ordered Mg0.2Cd0.8S0.4Se0.6 (space group Imm2, no. 44), +3% biaxial strain in the (001) plane by DFT-r2SCAN (remark: without LO-TO splitting) → top optical phonon 319 cm⁻¹
ScIr2NiB (space group P4/mmm) by DFT-r2SCAN → lattice constant a 4.111 Å, lattice constant c 3.909 Å, density 12.54 g/cm³, mean distance to the nearest neighbour 2.171 Å
alpha-Li2O by DFT-r2SCAN → volume 7.9 Å³ per atom [experiment: volume 8.22 Å³/atom (diffraction)]
AlCaO6SrTa (space group F-43m, no. 216) by MACE-MPA-0 (machine-learned potential) → shear modulus (Hill average) 87.84 GPa, Young's modulus (Hill average) 224.0 GPa, highest zone-centre vibration of the computed cell 845.6 cm⁻¹, Poisson's ratio (Hill average) 0.275, longitudinal speed of sound in a polycrystal 6.852 km/s, transverse speed of sound in a polycrystal 3.817 km/s
LiNbRhTl (space group F-43m, no. 216) by DFT-PBEsol → hole mass (harmonic mean over directions) 0.301 m_e, shear modulus (Hill average) 57.59 GPa, Young's modulus (Hill average) 153.2 GPa, elastic constant C11 198.7 GPa, elastic constant C12 126.8 GPa
Ag5Cu3 (space group P4/mmm) by PET-OMAD-S (machine-learned potential) → energy of formation 0.08 eV per atom
AuTi3 (space group P4/mmm, no. 123) by DFT-HSE06 → volume 17.0 Å³ per atom [experiment: AuTi3 (Pm-3m): volume 17.83 Å³/atom (diffraction)]
CdHg6Te7 (space group R3m, no. 160) by Stillinger-Weber (force field) → volume 33.7 Å³ per atom
CGe3Pb4 (space group P-4m2, no. 115) by DFT-HSE06 → volume 28.1 Å³ per atom
BrCd3Cl2Sb (space group Pm, no. 6) by DFT-r2SCAN → mean electron mass 0.22 electron masses
ordered Si0.625Ge0.375 (space group P1, no. 1) by DFT-r2SCAN → density of states within about 0.4 eV of the Fermi level 0.107 states/eV per atom, highest zone-centre vibration of the computed cell 442.1 cm⁻¹, energy of mixing from Si and Ge in the Ia-3 structure 13.87 meV/atom
TlNbO4 (space group P2/c) by DFT-r2SCAN (remark: without LO-TO splitting) → top optical phonon 775 cm⁻¹
MgO3Zn2 (space group P3m1, no. 156) by DFT-PBEsol → calculated band gap 1.18 eV [experiment: MgO3Zn2 (alloy, P63mc): band gap 3.99 eV (film, optical transmission)]
P2PbZn (space group I-42d, no. 122), +2% biaxial strain in the (001) plane by DFT-r2SCAN (remark: without LO-TO splitting) → top optical phonon 322 cm⁻¹
In4N3Te (space group Pm-3m, no. 221) by TPSS (remark: doubtful: it includes the strain energy of another functional's geometry) → energy of mixing from InTe and InN in the Fm-3m structure 776.8 meV/atom
W6PtGa (space group Pm-3) by PET-OMat-S (machine-learned potential) → shear modulus (Hill average) 103.2 GPa, Young's modulus (Hill average) 273.0 GPa, elastic constant C11 470.5 GPa, elastic constant C12 150.9 GPa, elastic constant C44 76.40 GPa, Poisson's ratio (Hill average) 0.323